Simulation summary

| formula | space group | system | functional | remark | result | expt. |
|---|---|---|---|---|---|---|
| monoclinic BaTeO2(SO4) | P21 | - | r2SCAN | - | density 4.74 g/cm³; energy above competing phases 41 meV/atom; cohesive energy 4.65 eV/atom | - |
| monoclinic BiGeS4 | P2/c | - | r²SCAN+rVV10 | - | volume 26 Å³/atom | - |
| tetragonal TiAu2 | I4/mmm | spin-unpolarized | r2SCAN | - | volume 17 Å³/atom | TiAu2 (I4/mmm): volume = 16.74 Å³/atom (diffraction) |
| tetragonal ThFe | I41/amd | - | r2SCAN | - | volume 22 Å³/atom | - |
| tetragonal Li9Ca2AlNF13 | I4/mmm | - | r2SCAN | - | formation energy -3.2 eV/atom | - |
| cubic CdTh4Te3 | Im-3m | - | r²SCAN+rVV10 | - | volume 28 Å³/atom | - |
| rhombohedral Li2MnPd3 | R-3m | - | r2SCAN | - | formation energy -0.4 eV/atom | - |
| Ca4Ga5As | P3m1 | - | r2SCAN | the magnetic order is undecided | magnetic moment 0.0 μB/atom | - |
| tetragonal CrRu4Ga3(100) slab | I4/mmm | - | r2SCAN | - | work function 4.7 eV | - |
| trigonal Al2WO6 | P321 | - | HSE06 | - | calculated least direct gap 4.05 eV; calculated band gap with spin-orbit coupling 4.01 eV | - |
| Mo3Co2C | P4132 | - | r2SCAN | - | volume 12 Å³/atom | - |
| cubic Sc4MnRh6Si6 | Im-3m | spin-unpolarized | r2SCAN | - | density 6.70 g/cm³; cohesive energy 5.66 eV/atom; states at Fermi level 0.543 per eV per atom | - |